First-principles data

A two-dimensional crystal of BN in #187 (3 monolayers) was studied in HSE06@PBE, where its calculated minimum direct energy gap equals 5.959 eV. Experimentally, BN (hexagonal (layered), P63/mmc) has a smallest direct gap of 6.42 eV (film, 300 K, photocurrent excitation spectroscopy). Within DFT (LDA), the (100) face of ordered Si0.5Ge0.5 in #12 (slab thickness 12.8 Å, H-passivated) is found to have an electron affinity of 3.9 eV. Within DFT (r2SCAN), trigonal LiNbO3 is found to have a length of lattice vector a of 5.131 Å and a c lattice constant of 13.88 Å. Experimentally, it has a = 5.147, c = 13.862 Å (hexagonal). Within SevenNet-0 (machine-learned potential), a neutral Se antisite on the Te site (site 1 of 2) in Cd6S3SeTe2 in #156 (36-site supercell, all Δμ = 0 relative to the elemental phases) is found to have a formation enthalpy of -0.4 eV. The (11-20) surface of ZrTiN2 in P-6m2 (7.6 Å film) was studied in PW91, where its electron work function equals 3.6 eV. Within EAM (force field), the Fe-Co-Ni compound FeCoNi2 in #47 (remark: without LO-TO splitting) is found to have a highest-frequency Γ mode without LO–TO splitting of 311 cm⁻¹. The (010) face of PdSe2 (palladium selenide) in #205 (9.5-Å-thick slab) was studied in DFT-PBEsol, where its electron work function equals 4.8 eV. In experiments on PdSe2 (puckered pentagonal layered, Pbca), the work function is 4.88 eV (film, 20 layers, Kelvin probe force microscopy). Within PBE0@PBE, the (001) face of YNbO4 (yttrium niobium oxide) in #13 (5.3-Å-thick slab) is found to have a calculated bandgap energy of 6.8 eV. Measurements on bulk YNbO4 (monoclinic fergusonite, C2/c) find a band gap of 4.56 eV (powder, 300 K, diffuse reflectance). A two-dimensional crystal of In3AlGa2Se6 (indium aluminum gallium selenide) was studied in revTPSS (remark: doubtful), where its electron affinity equals 4.0 eV. Within DFT (r2SCAN), a (100) film of WMoSi4 (about 8 Å thick ({001} on the underlying tetragonal axes), with As for the outermost Si) is found to have a density of states N(E) averaged over approximately EF ± 0.2 eV of 0.704 states/eV per atom. Within DFT-PBE, the (100) face of tetragonal HfO2 (3.6-Å-thick slab) (remark: doubtful: it includes the strain energy of another functional's geometry) is found to have a γ_surf of 0.9 J m⁻². Within DFT (LDA), a neutral Al antisite on the Co site (site 2 of 3) in Co-Al compound Co7Al9 in #221 (supercell size: 32 atoms, chemical potential limit: Co-rich) (remark: doubtful: it includes the strain energy of another functional's geometry) is found to have a formation enthalpy of 2.0 eV. Within DFT-PBE, the (11-20) face of Al2NP in #156 (5.2-Å-thick slab) is found to have an electron affinity of 4.1 eV. MgCaO2 in R-3m was studied in HSE06@PBE, where its calculated minimum direct energy gap equals 6.190 eV. A neutral Se antisite on the S site in ordered PbS0.5Se0.5 in #47 (biaxially strained by +0.75% in the (100) plane ({110} in cubic notation), cell of 32 atoms, elemental reference states) was studied in MACE-MPA-0 (machine-learned potential), where its formation enthalpy equals -0.1 eV. A sheet of SiAs was studied in DFT-PBEsol, where its ionization potential (IP) equals 5.3 eV. The (11-20) face of ordered Ta0.5Nb0.5C in #187 (9.3-Å-thick slab) was studied in DFT-PBE, where its mean NN distance equals 2.160 Å, its separation of the film's two opposite outermost atomic planes equals 7.670 Å and its shortest interatomic contact equals 2.054 Å. The (100) face of In2GaAs3 (indium gallium arsenide) in #44 (6.3-Å-thick slab) was studied in PBE+D3 (remark: doubtful: it includes the strain energy of another functional's geometry), where its γ_surf equals 0.7 J m⁻². InScGa2Al2N6 in #8 was studied in DFT-PBE, where its alloy formation enthalpy from the Cm parent compounds InGa3Al2N6 and InSc3Al2N6 equals 11.46 meV/atom. Within DFT-PBE, Ga at the Mn position in MnZrO3 (manganese zirconium oxide) in #161 (site fraction 1/8) is found to have a substitution energy E_sub of 1.4 eV. The (010) face of CsInTe3 (cesium indium telluride) in #14 (19.9-Å-thick slab) was studied in DFT-PBEsol, where its γ_surf equals 0.1 J m⁻². A neutral vacancy on the Ge sublattice (site 5 of 7) in ordered Ge0.7Si0.3 in #160 (supercell size: 30 atoms, chemical potential limit: Si-rich) was studied in r2SCAN+rVV10 (remark: doubtful: it includes the strain energy of another functional's geometry), where its formation enthalpy equals 3.3 eV. Within rev-vdW-DF2, Nb2SeS3Br4 in #8 is found to have an average electron effective mass of 1.27 m0. The (100) surface of CoB in Pnma (10.3 Å film) was studied in SevenNet-0 (machine-learned potential), where its γ_surf equals 2.5 J m⁻². Within hybrid DFT (HSE06), ordered AuBr0.5Cl0.5 in #119 (remark: doubtful: it includes the strain energy of another functional's geometry) is found to have an alloy formation enthalpy from the I41/amd parent compounds AuCl and AuBr of 1.158 meV/atom. Within rev-vdW-DF2, a two-dimensional crystal of C in #166 (1L) is found to have a cleaving energy of 0.4 J m⁻². Within PBE+D3(BJ), the (11-20) face of ordered Rb0.5K0.5Cl in #166 (4.5-Å-thick slab) is found to have an electron affinity of 1.4 eV. A neutral Al vacancy (site 2 of 3) in Al5As4Sb in I-4m2 (30-atom cell, from the pure elements) was studied in DFT-PBE (remark: doubtful: it includes the strain energy of another functional's geometry), where its formation enthalpy equals 3.8 eV. Within DFT (LDA), MgPb3O4 in I4mm is found to have a cell volume per atom of 18 Å³ per atom. Mn4Ru2SiGe in P-4m2 was studied in DFT-PBEsol (remark: doubtful), where its calculated bandgap energy equals 0.0 eV. Within PET-OMat-S (machine-learned potential), the (110) face of rock salt ScP in #225 (5.6-Å-thick slab) is found to have a γ_surf of 1.6 J m⁻². Within PBE+D3(BJ), a two-dimensional crystal of 3R-NbSe2 (1L) is found to have an enthalpy of formation of -0.7 eV atom⁻¹.